First-principles data

We ran GGA-PBE on SnZn3S4 [P4/mmm] and found that its volume is 19 Å³/atom.

We ran MACE-MPA-0 (machine-learned potential) on orthorhombic AuAg [Pmmn, orthorhombic] and found that its volume is 18 Å³/atom.

We ran r²SCAN on monoclinic ordered PdGe₀.₂₅Si₀.₇₅ [Pm, monoclinic] (-3% biaxial strain in the (010) plane) and found that its volume is 15 Å³/atom.

When tetragonal PbMnF₄ [I4₁/a, tetragonal] is calculated with PBE+U, the volume is 16 Å³/atom.

When orthorhombic tin monoxide [Pmn2₁, orthorhombic] (-1% uniaxial strain along [001]) is calculated with PET-OMAD-S+D3(BJ) (machine-learned potential) (remark: doubtful: it relaxed to a cell whose proportions differ from the given one's by over 8%), the volume is 16 Å³/atom. In the lab, unstrained SnO (P4/nmm) shows a volume of 17.48 Å³/atom (diffraction).

When rhombohedral TaAl₅ [R-3c, rhombohedral] is calculated with PET-OMat-S (machine-learned potential), the volume is 16 Å³/atom.

When spinel sodium molybdate (-0.75% biaxial strain in the (111) plane) is calculated with PET-MAD-S 1.6 (machine-learned potential), the volume is 13 Å³/atom. In experiments on unstrained Na2MoO4 (Fd-3m), the volume is 13.50 Å³/atom (298 K, diffraction).

We ran GFN1-xTB (tight binding) on ZrS2 [P21/c] (+1.6% biaxial strain in the (010) plane) and found that its volume is 21 Å³/atom.

We ran SCAN on tetragonal ordered Sr₀.₅Ca₀.₅ZrO₃ [P4/mmm, tetragonal] and found that its volume is 14 Å³/atom.

We ran GGA-PBEsol on B20 ruthenium monosilicide (+3.6% biaxial strain in the (001) plane) and found that its volume is 13 Å³/atom.

When ScIn4GaN6 [C2/m] (-0.8% biaxial strain in the (001) plane) is calculated with GGA-PBEsol, the volume is 12 Å³/atom.

We ran MACE-MPA-0 (machine-learned potential) on Y2ScInN4 [R3m] (at 16 GPa) and found that its volume is 12 Å³/atom.